scandium oxide, (0001) surface slab, thickness ≈ 7 Å
functional: PBEsol
calculated smallest direct gap: 4.950 eV

GePtS2Se2 [#10], ultrathin sheet, 2-layer-thick film
functional: LDA
electron affinity: 5.11 eV

1T-PtSe2 [P-3m1], sheet, 2 layers
functional: PBE
ionization energy: 4.71 eV

S2Se2SnZr [#10]
functional: PBE+D3(BJ)
lattice constant a: 5.890 Å
lattice constant b: 3.715 Å
lattice constant c: 6.481 Å
density: 5.061 g/cm³
mean distance to the nearest neighbour: 2.623 Å
mean distance from Zr to its 6 nearest neighbours: 2.656 Å

GaO8ScTa2 [#8]
functional: SevenNet-0 (machine-learned potential)
remark: doubtful: the cell and its end members may not have kept one structure
energy of mixing from ScTaO4 and GaTaO4 in the Cmc21 structure: -10.46 meV/atom

C2SiZr [#186], (10-10) facet, 8.8 Å slab
functional: HSE06@PBE
electron affinity: 3.39 eV

zinc oxide [#216], (110) facet, 8.2 Å slab
functional: HSE06@PBE
calculated band gap: 2.82 eV
measured: bulk ZnO (zinc blende, F-43m): band gap = 3.27 eV

GaAlN2 [R-3m]
functional: PBE+D2
calculated band gap: 2.15 eV

C2NNb3Ta3 [#143], sulfur incorporated on the carbon sublattice (site 2 of 2), 25% S doping
functional: PBEsol
lattice constant a: 5.401 Å
lattice constant c: 4.999 Å
mean distance from the doped site to its 6 nearest neighbours: 2.336 Å
change in volume per atom: 4.090 %

PtSe4Sn [#12], ultrathin sheet, 2-layer-thick film
functional: rev-vdW-DF2
electron effective mass: 0.49 electron masses

Al2GaIn3N6 [#8]
functional: PBEsol
calculated widest gap near the Fermi level: 0.644 eV
calculated gap between filled and empty levels: 0.644 eV

HInO2 [Pmn21], (100) surface, 8.3 Å film
functional: PBE0@PBE
calculated band gap: 3.85 eV
measured: HInO2 (Pmn21): optical gap = 3.7 eV (at an unstated temperature, by diffuse reflectance, on a powder)

MgNa2Pb [#194]
functional: PET-OMAD-S (machine-learned potential)
volume: 28.3 Å³ per atom
measured: volume = 28.75 Å³/atom (293 K, diffraction)

B2C2La [#127]
functional: LAK
density of states within about 0.4 eV of the Fermi level: 0.183 states/eV per atom

Ta3N5 [Cmcm], (001) surface, 15.5 Å film
functional: PBE0@PBE
ionization energy: 5.82 eV
measured: Ta3N5 (orthorhombic, Cmcm): ionisation energy = 6.2 eV (nanostructure, UPS)

AuCu3Sn4 [#12], (010) facet, 10.7 Å slab
functional: r²SCAN
work function: 4.41 eV

Te4TiW [#187], bromine incorporated on the tellurium sublattice (next to 3 W), 1 out of 16
functional: LDA
density of states within about 0.4 eV of the Fermi level: 0.461 states/eV per atom

BiSbSeTe2 [Cm], (010) surface, 8.5 Å film
functional: PBEsol
electron affinity: 4.29 eV

AsBiGa2 [#160], (11-20) facet, 6.4 Å slab
functional: PBEsol
density of states within about 0.2 eV of the Fermi level: 0.131 states/eV per atom

zirconium titanate [#4]
functional: r²SCAN
volume: 10.7 Å³ per atom

Hf3TiN4 [Pm-3m], V substituting for Ti, 1 in 4
functional: PBE
remark: doubtful
density of states within about 0.4 eV of the Fermi level: 0.374 states/eV per atom
net spin moment of the cell: 1.487 μB
largest spin moment on one atom: 1.629 μB

Ge2Sn [#156], (11-20) facet, hydrogen-terminated film, 6.4 Å thick
functional: PBE
electron affinity: 3.78 eV

rhombohedral AlBiO3
functional: SevenNet-0 (machine-learned potential)
volume: 11.3 Å³ per atom

MoN2W [#194], neutral interstitial hydrogen, 32-atom cell, chemical potentials of the pure elements
functional: SCAN
remark: doubtful: it includes the strain energy of another functional's geometry
formation energy: 1.67 eV

α-cristobalite-like CO2 [P41212], (001) surface, 7.1 Å film
functional: r²SCAN
ionization energy: 9.46 eV

PbSnO2 [P4mm], sheet, 2 layers
functional: rev-vdW-DF2
remark: doubtful
calculated band gap: 1.09 eV

lithium fluoride [#139], neutral interstitial hydrogen, +0.5% biaxial strain in the (001) plane, 32-atom supercell
functional: LDA
calculated gap between filled and empty levels: 1.750 eV

Cl4CsK3 [#221], neutral missing chlorine atom (next to 6 K), supercell of 32 atoms
functional: r²SCAN
net spin moment of the cell: 1 μB
largest spin moment on one atom: 0.009 μB

GeSi4 [#74], neutral antisite silicon on the germanium sublattice, supercell of 30 atoms
functional: HSE06@PBE
calculated widest gap near the Fermi level: 1.023 eV
calculated gap between filled and empty levels: 1.023 eV
measured: Si0.8Ge0.2 (alloy, amorphous): optical gap = 1.62 eV (film, hydrogenated (a-Si1-xGex:H), glow discharge)

TiSnS4 [P-3m1], Se substituting for S (next to 3 Ti), 1 in 16
functional: PBE0
calculated widest gap near the Fermi level: 1.723 eV
calculated gap between filled and empty levels: 1.723 eV

Au2S4W [#111], ultrathin sheet, 1 layer thick
functional: PBE+D3(BJ)
mean distance to the nearest neighbour: 2.332 Å
height between the outermost atoms: 2.833 Å
lattice constant a: 5.729 Å

Al4CuIr [#97], neutral missing copper atom, 24-atom cell, chemical potentials of the pure elements
functional: PBEsol
formation energy: 1.12 eV